Within HSE, RuPdNi2B2 (Fmm2) (remark: doubtful: the average over energy may be far from the value at the Fermi level itself, and can even change the other way) is found to have an electronic density of states near the Fermi level (within about 0.2 eV) of 0.302 states/eV per atom.
Experiment gives Np (Pnma) a shear modulus of 82 GPa (polycrystal, 298 K, From ultrasonic shear speed), a Young's modulus of 200 GPa (polycrystal, 298 K, From ultrasonic longitudinal and shear speeds) and a Poisson's ratio of 0.22 (polycrystal, 298 K, From ultrasonic longitudinal and shear speeds). Np (P4/nmm) was studied in r²SCAN, where its electronic density of states near the Fermi level (within about 0.2 eV) equals 1.839 states/eV per atom, its ⟨vF⟩ equals 2.403 10⁵ m/s, its Hill-averaged shear modulus GH equals 97.34 GPa, its Young's modulus E in the Hill approximation equals 250.9 GPa, its energy relative to the Pnma phase equals 96.91 meV atom⁻¹ and its ν (Hill average) equals 0.289.
SnSi4CGe4 (I-4m2, #119) (+4.5% shear strain between [110] and [001]) was studied in AM05, where its electronic density of states near the Fermi level (within about 0.2 eV) equals 0.163 states/eV per atom.
Ta3V4 (I4/mmm, #139) was studied in mBEEF, where its electronic density of states near the Fermi level (within about 0.2 eV) equals 1.644 states/eV per atom.
Within AM05, VSi (P213, #198) is found to have an electronic density of states near the Fermi level (within about 0.2 eV) of 0.488 states/eV per atom.
Ge2SnTe4 (C2/m, #12) was studied in r²SCAN, where its electronic density of states near the Fermi level (within about 0.2 eV) equals 0.381 states/eV per atom.
Sc3Cu4 (I4/mmm) (+1.6% biaxial strain in the (001) plane, other dimensions held) was studied in r²SCAN, where its electronic density of states near the Fermi level (within about 0.2 eV) equals 0.516 states/eV per atom, its spin polarization around the Fermi energy equals 29.33 %, its highest spin magnetic moment among all atomic sites equals 0.324 μ_B, its strain energy Es equals 5.116 meV atom⁻¹ and its half-trace of the in-plane stress tensor (compression negative) equals 3.050 GPa.
Within MS0, Ge2SiC (R-3m, #166) (at 1.5 GPa) is found to have an electronic density of states near the Fermi level (within about 0.2 eV) of 0.159 states/eV per atom.
FeSnSi2 (Cmcm) (on the lattice of FeAlSi2) was studied in r²SCAN-L, where its electronic density of states near the Fermi level (within about 0.2 eV) equals 0.388 states/eV per atom.
SrCa2YTe4 (P2/m, #10) was studied in HSE, where its electronic density of states near the Fermi level (within about 0.2 eV) equals 0.278 states/eV per atom, its Hill-averaged shear modulus GH equals 26.60 GPa, its Young's modulus E in the Hill approximation equals 66.33 GPa, its ν (Hill average) equals 0.247, its longitudinal sound velocity vl (polycrystalline) equals 4.008 km s⁻¹ and its vt (polycrystal) equals 2.323 km s⁻¹.
Within HSE, RhRu7 (Fm-3m) is found to have an electronic density of states near the Fermi level (within about 0.2 eV) of 0.766 states/eV per atom.
Y3Ir (Cmcm, #63) was studied in LDA, where its electronic density of states near the Fermi level (within about 0.2 eV) equals 1.210 states/eV per atom.